First-principles data

Calculations on La3As2Te (Immm) with SevenNet-0 (machine-learned potential) yield a V/N of 31 Å³ per atom.
Calculations on AgInSe2 (R-3m) (-1.5% [1-100] uniaxial strain) with r2SCAN+rVV10 yield a V/N of 22 Å³ per atom. Experimentally, unstrained AgInSe2 (I-42d) has a volume of 27.00 Å³/atom (diffraction).
Calculations on Ca2Sn2GeP (P4mm) with PBEsol yield a V/N of 26 Å³ per atom.
With PET-MAD-S 1.6 (machine-learned potential), we obtain for NaC (P-62m) a V/N of 16 Å³ per atom. Experiment gives NaC (I41/acd) a volume of 18.01 Å³/atom (diffraction).
With HSE06, we obtain for YAgAuIn (I-4m2) a V/N of 21 Å³ per atom.
With HISS, we obtain for Sc6TeO12 (R-3) a V/N of 11 Å³ per atom.
With PET-OMat-S (machine-learned potential), we obtain for ScPdAgZn (Imm2) a V/N of 17 Å³ per atom.
With PET-OMat-S (machine-learned potential), we obtain for BeO (P42/mnm) (+1% biaxial strain in the (110) plane) a V/N of 7 Å³ per atom. Experiment gives unstrained BeO (P42/mnm) a volume of 6.97 Å³/atom (diffraction).
Calculations on V5Al (Cmmm) (at 10 GPa) with r²SCAN yield a V/N of 13 Å³ per atom.
With PET-OMat-S (machine-learned potential), we obtain for AlB3Sb3As (Cm) a V/N of 20 Å³ per atom.
With HSE06, we obtain for BaPtSnGe2 (Fmm2) a V/N of 23 Å³ per atom.
Calculations on Au5In (P-6m2) with optB86b-vdW yield a V/N of 18 Å³ per atom.